First-principles data

dimagnesium titanate in Pbam, Bi(Ti) center, substitution level 1/4; r2SCAN meta-GGA; lattice constant a: 5.123 Å; lattice constant b: 9.722 Å; lattice constant c: 3.020 Å; mean distance from the doped site to its 6 nearest neighbours: 2.186 Å; change in volume per atom: 5.411 %
Cr2La2CSi2 in I4/mmm; r2SCAN meta-GGA; lattice constant a: 4.015 Å; lattice constant c: 16.38 Å
Al3NiRhRu in P4mm, Cd(Al) center (next to 6 Al, 4 Ni and 4 Ru), substitution level 1/12; r2SCAN meta-GGA; lattice constant a: 2.994 Å; lattice constant c: 8.715 Å; mean distance from the doped site to its 14 nearest neighbours: 2.771 Å; change in volume per atom: 1.902 %
SnSrNa2Cl6 in R3; r2SCAN meta-GGA; lattice constant a: 7.198 Å; lattice constant c: 18.87 Å
Ag5IrCa6 in C2/m, Pd(Ag) center (next to 8 Ca), substitution level 1/15; r2SCAN meta-GGA; lattice constant a: 5.107 Å; lattice constant b: 15.30 Å; lattice constant c: 7.292 Å; mean distance from the doped site to its 8 nearest neighbours: 3.078 Å; change in volume per atom: -0.784 %
Zn3Ag2Au6 in C2/m, Pt(Ag) center, substitution level 1/6; r2SCAN meta-GGA (remark: doubtful: the k-mesh, or the interpolation on it, may be too coarse); lattice constant a: 9.551 Å; lattice constant b: 3.658 Å; lattice constant c: 10.81 Å
Nb2ZrHf3N6 in P-6m2; r2SCAN meta-GGA; lattice constant a: 3.084 Å; lattice constant c: 16.52 Å
Ni5Rh2Ir in I4/mmm, In(Ir) center, substitution level 1/4; GGA-PBEsol; lattice constant a: 5.174 Å; lattice constant c: 7.129 Å; mean distance from the doped site to its 12 nearest neighbours: 2.615 Å; change in volume per atom: 1.351 %
WBa2O5 in Pnma; HSE06 hybrid DFT; lattice constant a: 7.445 Å; lattice constant b: 5.732 Å; lattice constant c: 11.51 Å [expt.: a = 7.383, b = 5.714, c = 11.47 Å (single crystal, single-crystal X-ray diffraction, on the paper's own axes)]
Bi2HoO4Cl in P4/mmm, Ca(Ho) center, substitution level 1/4; GGA-PBEsol; lattice constant a: 3.836 Å; lattice constant c: 8.838 Å; mean distance from the doped site to its 8 nearest neighbours: 2.418 Å; change in volume per atom: -0.254 %
LiRb2AsO4 in P21, Sr(Rb) center (7-fold site), substitution level 1/8; HSE06 hybrid DFT; lattice constant a: 5.783 Å; lattice constant b: 7.822 Å; lattice constant c: 6.550 Å; mean distance from the doped site to its 7 nearest neighbours: 2.678 Å; change in volume per atom: -2.498 %
alpha-silver gallate, Zr(Ga) center, substitution level 1/7; r2SCAN meta-GGA; lattice constant a: 3.022 Å; lattice constant c: 19.02 Å; mean distance from the doped site to its 6 nearest neighbours: 2.100 Å; change in volume per atom: 4.702 %